DFT results

PtSiS [P2₁3, no. 198] was studied in r²SCAN+rVV10, where its ΔEf equals -0.80 eV per atom.

BaCuN [C2/c] was studied in r²SCAN+rVV10, where its total magnetic moment per atom equals 0.00 μB per atom.

Within HSE06, InMg₆LiS₈ [Fm3̄m, no. 225] is found to have a calculated bandgap of 2.89 eV.

NiTi(BO3)2 [R-3] was studied in r²SCAN+U, where its theoretical density equals 4.15 g/cm^3 and its ΔE vs. competing phases equals -8 meV atom⁻¹.

Within r²SCAN+U, Nb₁₅HfNi₈O₄₈ [P1, no. 1] (remark: the magnetic order is undecided) is found to have a total magnetic moment per atom of 0.21 μB per atom.

A (001)-oriented surface of Ta₆B₄C₅ [C2/m, no. 12] was studied in r2SCAN, where its surface energy equals 2.08 J/m^2.

Within r2SCAN, Tc5CoGe2 [Amm2] is found to have a theoretical density of 10.37 g/cm^3, a ΔE vs. competing phases of 148 meV atom⁻¹, a crystal binding energy relative to isolated atoms of 5.42 eV per atom and a D(EF) of 0.84 per eV per atom.

Within r2SCAN, MoWMg₂N₄ [Pm, no. 6] is found to have a ΔEf of -0.85 eV per atom.

Within PBEsol, Re₅WNb₂N₁₂ [P321, no. 150] is found to have a bulk elastic modulus of 256 GPa.

Zr5TiMo12O47Se [Cm] was studied in r²SCAN+rVV10, where its ΔEf equals -2.47 eV per atom.

Within r2SCAN, Zr₃N₂Se₂ [R3̄m, no. 166] is found to have a total magnetic moment per atom of 0.00 μB per atom.

Experiment gives SbO5As (P212121) a volume of 14.04 Å³/atom (diffraction). Within r²SCAN+D4, SbO₅As [P2₁2₁2₁, no. 19] is found to have a cell volume per atom of 14.1 Å³/atom.

Measurements on GeSe2 (amorphous) find an optical gap of 2.2 eV (optical absorption). cristobalite-like GeSe2 [I-42d] was studied in DD-RSH-CAM with spin-orbit coupling, where its calculated bandgap equals 2.67 eV.

Cd₂As₂Te [P222₁, no. 17] was studied in r2SCAN, where its elastic shear modulus equals 17 GPa and its Young's modulus (Y) equals 45 GPa.

Within r2SCAN, Fe₅Ge₄ [I4/m, no. 87] is found to have an elastic shear modulus of 49 GPa and a Young's modulus (Y) of 128 GPa.

MgAs [Pbca, no. 61] was studied in r2SCAN, where its calculated bandgap equals 1.39 eV.